Pb2TiSnO6 [Amm2] was studied in PBE, where its lattice parameter a equals 3.998 Å, its b lattice parameter equals 7.997 Å and its c equals 8.694 Å.
PbCu2GeS4 [I-4] (ε_biaxial = -1.2%, strain plane (001) in the ordered-cell basis) was studied in PBEsol, where its lattice parameter a equals 5.414 Å and its c equals 11.48 Å.
Within r2SCAN, Al2Sc2Y3N7 [R3m] is found to have a lattice parameter a of 3.236 Å and a c of 55.07 Å.
Within PBEsol, a phosphorus-for-selenium substitution (P_Se) (next to 4 Hg) in Zn3Hg3S4Se2 [P3m1] (1 in every 6 substituted) is found to have a lattice parameter a of 3.990 Å, a c of 20.01 Å, a mean dopant-site bond length (CN = 4) of 2.424 Å and a relative change in mean atomic volume of -1.210 %.
Substitutional copper (Cu_Au) in body-centered cubic gold (1 in every 32 substituted) was studied in PBEsol, where its lattice parameter a equals 3.232 Å, its mean dopant-site bond length (CN = 8) equals 2.716 Å and its relative change in mean atomic volume equals -0.832 %.
Sn2CdMgO6 [R3] was studied in PBE, where its lattice parameter a equals 5.455 Å and its c equals 14.65 Å.
A lead-for-tin substitution (Pb_Sn) in tin monotelluride [I4/mmm] (+1% biaxial strain in the (001) plane, 1/16 doping) was studied in PBEsol, where its lattice parameter a equals 4.485 Å, its c equals 6.287 Å, its mean dopant-site bond length (CN = 6) equals 3.198 Å and its relative change in mean atomic volume equals 0.271 %.
GeSi2N4 [Pm] was studied in LDA, where its lattice parameter a equals 7.689 Å, its b lattice parameter equals 2.947 Å, its c equals 7.717 Å, its mass per unit volume equals 4.040 g/cm^3, its nearest-neighbor distance averaged over all atoms equals 1.738 Å and its β (conventional cell) equals 119.7 degrees.
A gallium-for-antimony substitution (Ga_Sb) in half-Heusler PtMnSb (1 in every 8 substituted) was studied in PBEsol, where its lattice parameter a equals 6.099 Å, its mean dopant-site bond length (CN = 4) equals 2.596 Å and its relative change in mean atomic volume equals -2.002 %.
Within PBE, zinc-blende niobium mononitride is found to have a lattice parameter a of 4.764 Å, a mass per unit volume of 6.568 g/cm^3, a nearest-neighbor distance averaged over all atoms of 2.063 Å and a minimum nearest-neighbour distance of 2.063 Å. When NbN (fcc, Fm-3m) is measured, the density is 8.47 g/cm³.
An aluminum-for-molybdenum substitution (Al_Mo) (site 2 of 4) in Mo4SSe7 [P3m1] (1 in every 12 substituted) was studied in r²SCAN+D3(BJ), where its lattice parameter a equals 3.306 Å, its c equals 25.75 Å, its mean dopant-site bond length (CN = 6) equals 2.553 Å and its relative change in mean atomic volume equals 0.967 %.
Within PBE, ZnCdMgTe3 [P3m1] is found to have a lattice parameter a of 4.544 Å and a c of 11.20 Å.
Within PBE, a lithium-for-zinc substitution (Li_Zn) in ZnMgO2 [P3m1] (+0.8% biaxial strain in the (0001) plane, 1/9 doping) is found to have a lattice parameter a of 3.326 Å, a c of 5.133 Å, a mean dopant-site bond length (CN = 4) of 2.032 Å and a relative change in mean atomic volume of -0.595 %.
An indium-for-palladium substitution (In_Pd) in palladium thiophosphate [P-3m1] (In doping level: 11.1%) was studied in PBE+D3(BJ), where its lattice parameter a equals 6.775 Å, its c equals 7.317 Å, its mean dopant-site bond length (CN = 4) equals 2.764 Å and its relative change in mean atomic volume equals 0.927 %.
lithium metaantimonate [R-3] was studied in r2SCAN, where its lattice parameter a equals 5.211 Å, its c equals 14.44 Å, its mass per unit volume equals 5.186 g/cm^3, its nearest-neighbor distance averaged over all atoms equals 1.994 Å and its minimum nearest-neighbour distance equals 1.978 Å. Experiment gives it c = 14.57 Å (powder).
An antimony-for-germanium substitution (Sb_Ge) in sodium metagermanate [Cm] (1 in every 6 substituted) was studied in PBEsol, where its lattice parameter a equals 6.346 Å, its b lattice parameter equals 10.99 Å, its c equals 4.905 Å, its mean dopant-site bond length (CN = 4) equals 1.991 Å and its relative change in mean atomic volume equals 2.500 %.
PtSTe [P6_3mc] was studied in PBE+D3(BJ), where its lattice parameter a equals 3.624 Å, its c equals 10.82 Å, its mass per unit volume equals 9.570 g/cm^3, its nearest-neighbor distance averaged over all atoms equals 2.572 Å and its average layer-to-layer distance equals 5.412 Å.
AuCa3 [Pnma] was studied in PBEsol, where its lattice parameter a equals 7.761 Å, its b lattice parameter equals 9.737 Å, its c equals 6.663 Å, its mass per unit volume equals 4.185 g/cm^3, its nearest-neighbor distance averaged over all atoms equals 2.981 Å and its minimum nearest-neighbour distance equals 2.939 Å. In experiments on AuCa3 (Pnma), a = 7.795, b = 10, c = 6.78 Å (diffraction, on the paper's own axes).
vanadium diboride [Cmmm] was studied in PBEsol, where its lattice parameter a equals 2.982 Å, its b lattice parameter equals 5.164 Å, its c equals 2.986 Å, its mass per unit volume equals 5.241 g/cm^3, its nearest-neighbor distance averaged over all atoms equals 1.907 Å and its V–neighbour distance averaged over the 12 closest atoms equals 2.279 Å. When VB2 (P6/mmm) is measured, the density is 5.05 g/cm³.
An aluminum-for-germanium substitution (Al_Ge) (site 3 of 5) in Ge5Si3 [Cm] (1 in every 20 substituted) was studied in PBE, where its lattice parameter a equals 14.86 Å, its b lattice parameter equals 3.973 Å, its c equals 6.894 Å, its mean dopant-site bond length (CN = 4) equals 2.455 Å and its relative change in mean atomic volume equals 0.211 %.
In2PAs [P-4m2] was studied in PBE, where its lattice parameter a equals 4.292 Å, its c equals 6.085 Å, its mass per unit volume equals 4.970 g/cm^3, its nearest-neighbor distance averaged over all atoms equals 2.616 Å and its In–neighbour distance averaged over the 4 closest atoms equals 2.631 Å.
A sulfur-for-phosphorus substitution (S_P) in tungsten monophosphide [P-6m2] (S doping level: 25%) was studied in PBEsol, where its lattice parameter a equals 3.214 Å, its c equals 3.192 Å, its mean dopant-site bond length (CN = 6) equals 2.448 Å and its relative change in mean atomic volume equals -0.196 %.
A carbon-for-nitrogen substitution (C_N) (next to 3 Ge) in Ge3Si3N8 [P-6] (1 in every 16 substituted) was studied in PBE, where its lattice parameter a equals 7.941 Å, its c equals 3.007 Å, its mean dopant-site bond length (CN = 3) equals 1.904 Å and its relative change in mean atomic volume equals 1.138 %.
Within PBE+D3(BJ), MoTiS2Te2 [P3m1] is found to have a lattice parameter a of 3.394 Å and a c of 12.76 Å.
Sn3SiGeC3 [R3m] was studied in PBE, where its lattice parameter a equals 7.269 Å, its c equals 9.170 Å, its mass per unit volume equals 5.852 g/cm^3, its nearest-neighbor distance averaged over all atoms equals 2.112 Å and its minimum nearest-neighbour distance equals 1.967 Å.
Within r²SCAN+D3(BJ), a phosphorus-for-sulfur substitution (P_S) (site 1 of 4) in Mo3WS8 [Pmm2] (1 in every 16 substituted) is found to have a lattice parameter a of 3.184 Å, a b lattice parameter of 12.13 Å, a c of 5.511 Å, a mean dopant-site bond length (CN = 3) of 2.407 Å and a relative change in mean atomic volume of -0.825 %.
Hf substituting for Sc in ScAlO3 perovskite [Pnma] (1 in 8) was studied in PBEsol, where its lattice parameter a equals 5.265 Å, its b lattice parameter equals 7.169 Å, its c equals 4.939 Å, its mean dopant-site bond length (CN = 8) equals 2.226 Å and its relative change in mean atomic volume equals 0.474 %.
Within PBE+D3(BJ), SbVSe4 [P-6m2] is found to have a lattice parameter a of 3.468 Å and a c of 12.84 Å.
titanium monosilicide [Cmmm] was studied in PBEsol, where its lattice parameter a equals 3.621 Å, its b lattice parameter equals 4.113 Å, its c equals 3.790 Å, its mass per unit volume equals 4.470 g/cm^3, its nearest-neighbor distance averaged over all atoms equals 2.621 Å and its minimum nearest-neighbour distance equals 2.621 Å. In experiments on TiSi (Pnma), the density is 4.21 g/cm³ (X-ray).
A sulfur-for-nitrogen substitution (S_N) in MoTi2CN2 [P-6m2] (1 in every 8 substituted) was studied in PBEsol, where its lattice parameter a equals 2.917 Å, its c equals 8.399 Å, its mean dopant-site bond length (CN = 6) equals 2.307 Å and its relative change in mean atomic volume equals 4.037 %.
TlInP2 [R3m] was studied in PBE, where its lattice parameter a equals 4.268 Å, its c equals 20.90 Å, its mass per unit volume equals 5.757 g/cm^3, its nearest-neighbor distance averaged over all atoms equals 2.598 Å and its minimum nearest-neighbour distance equals 2.582 Å.
Within PBE, AlBPN [P3m1] is found to have a lattice parameter a of 3.173 Å, a c of 5.332 Å, a mass per unit volume of 2.956 g/cm^3, a nearest-neighbor distance averaged over all atoms of 1.777 Å, a mean N NN distance of 1.605 Å and a mean P NN distance of 1.982 Å.